Calculated properties

When rhombohedral CsIrSe2 [R3m, No. 160] is calculated with HSE06, the theoretical band-gap energy is 2.02 eV.

We ran r²SCAN on orthorhombic Ba2O6ScTa [Amm2, No. 38] (on the lattice of ScPb2TaO6) and found that its theoretical band-gap energy is 2.06 eV. In the lab, unstrained Ba2O6ScTa (Fm-3m) shows a band gap of 4.66 eV (powder, diffuse reflectance).

When BaRuAs [P4/nmm] (-1% biaxial strain in the (001) plane) is calculated with SCAN, the theoretical band-gap energy is 0.00 eV.

When orthorhombic GeRuSi2Y [Fmm2, No. 42] is calculated with HSE06, the theoretical band-gap energy is 0.00 eV.